crystal; symmetry; system; theory; remark; theoretical band-gap energy [eV]; measured
tetragonal La2ZrO2; I4/mmm, #139; -; r2SCAN meta-GGA; -; 0.00; -
rhombohedral TiWCSi; R3m, #160; ε_biax = +2.4% in the (0001) plane; N12-SX; -; 0.00; -
CuAu-ordered CuGaS2; P-4m2, #115; -; GW (G0W0 from HSE06); -; 1.75; CuGaS2 (I-42d): band gap = 2.5 eV (10 K, free-exciton photoluminescence)
c-BN; -; +3.6% [110]/[001] shear strain; DFT (PBEsol); -; 4.14; unstrained BN (zincblende, F-43m): band gap = 6.3 eV (single crystal, indirect, band edge emission)
tetragonal Pb2SnO4; I4/mmm, #139; pressure: 12 GPa; GW (G0W0 from PBEsol); -; 2.72; -
monoclinic Ge4SeTe3; Cm, #8; -; evGW0@r2SCAN; -; 0.57; -
face-centered cubic Ar; -; ε_biax = +1.6% in the (111) plane; GLLB-SC; -; 15.31; unstrained Ar (Fm-3m): band gap = 14.15 eV
monoclinic FePd8Cu2; C2/m, #12; ε_biax = +1% in the (001) plane; HSE06 hybrid DFT; -; 0.00; -
tetragonal Mo2Mn; I4/mmm, #139; using the Nb2Mn cell parameters; HSE06 hybrid DFT; -; 0.00; -
monoclinic In2GaSb3; C2/m, #12; C2/m ordering; HSE06 hybrid DFT; -; 0.00; -
tetragonal ScNiC2; P4/nmm, #129; -; DFT (PBEsol); -; 0.00; -
tetragonal La2NiGa10; I4/mmm, #139; ε_biax = +1% in the (100) plane; DFT (PBEsol); -; 0.00; -
tetragonal Rb3RhO4; I4/mmm, #139; using the Cs3RhO4 cell parameters; DFT (PBEsol); -; 0.00; -
rhombohedral Mg3S2Se; R3m, #160; -; HSE06 hybrid DFT; -; 3.83; -
tetragonal Hf2Ge; I4/mcm, #140; -; HSE06 hybrid DFT; -; 0.00; band gap = 0 eV (metallic, no gap)
cubic Mg2SnSe4; Fd-3m, #227; +1.6% (001) biaxial strain, out-of-plane dimension fixed; MS0; -; 0.00; -
Ni4Co2AuIn3; Pm; +0.75% biaxial strain in the (001) plane; HSE06 hybrid DFT; -; 0.00; -
monoclinic Sr2FeNbO6; C2/m, #12; -; HSE06 hybrid DFT; not the ground state; 2.76; Sr2FeNbO6 (cubic double perovskite, Fm-3m): band gap = 2.06 eV
Kr; P63/mmc; +2% uniaxial strain along [1-100]; rVV10; -; 6.75; unstrained Kr (Fm-3m): band gap = 11.6 eV (exciton series limit in absorption and reflection)
rhombohedral MoPF6; R-3, #148; -; WC; -; 1.44; -
scheelite-type YVO4; -; pressure: 6 GPa; HLE17; -; 2.86; YVO4 (I41/amd) at ambient pressure: optical gap = 3.7 eV (powder, 295 K, inflection point of the photoluminescence excitation edge)
Ti3AlC2; P63/mmc; -; HSE03; -; 0.00; band gap = 0 eV (MAX phase, a metal, no gap)
ScInAlN3; P3m1; +2.4% uniaxial strain along [0001], other dimensions held; HSE06 hybrid DFT; -; 1.85; -
hexagonal BaCaNH; P6_3mc, #186; under uniaxial strain of +2.4% in the [0001] direction, other dimensions fixed; HSE06 hybrid DFT; -; 2.69; -
InGa4Al2N7; R3m; -; PBEsol+D3; -; 0.97; -
orthorhombic Pb4SSeTe2; Pmm2, #25; -; HSE06 hybrid DFT; -; 0.83; -
monoclinic Ta2Nb7; C2/m, #12; pressure: 4 GPa; HSE06 hybrid DFT; -; 0.00; -
cubic MgSe2; Pa-3, #205; using the MgTe2 cell parameters; PBEsol+SOC; -; 1.32; -
rhombohedral SrOsF6; R-3, #148; -; HSE06 hybrid DFT; -; 2.18; -
rhombohedral Al7Sb5As2; R3m, #160; ε_biax = +2% in the (0001) plane; TPSSh; -; 1.11; -
RbTlSc2Se4; P-6m2; on the lattice of RbTlSc2S4; HSEsol; -; 1.23; -
triclinic AlTaO4; P1, #1; -; HSE06 hybrid DFT; -; 4.50; -